Simulation summary

rhombohedral Al₈BC₅ [R3̄m], uniaxially strained by +0.8% along [0001] by DFT-PBEsol -> volume per atom 12 A^3/atom
hexagonal Hf₂Ru₂AsP [P6̄] by SevenNet-0 (machine-learned potential) -> volume per atom 16 A^3/atom
monoclinic AgCu₅Sn₂ [Pm] by SevenNet-0 (machine-learned potential) -> volume per atom 15 A^3/atom
orthorhombic ordered W₀.₅Mo₁.₅N [Imm2], +3% biaxial strain parallel to (001) by PET-OMat-S (machine-learned potential) -> volume per atom 12 A^3/atom
orthorhombic ordered Sn₀.₇₅Si₀.₂₅O₂ [Pmmm], -1% biaxial strain parallel to (010) by DFT-PBE -> volume per atom 11 A^3/atom
TaTiPd2Si4 [Pm], at 10 GPa by MACE-MPA-0 (machine-learned potential) -> volume per atom 14 A^3/atom
orthorhombic ZrTiN₂I₂ [Pmm2], uniaxially strained by -2.4% along [100] by PBE+D3(BJ) -> volume per atom 22 A^3/atom
beta-GaSe [P63/mmc] by PBE+D3(BJ) -> volume per atom 25 A^3/atom [lab value: volume = 24.13 Å³/atom (diffraction)]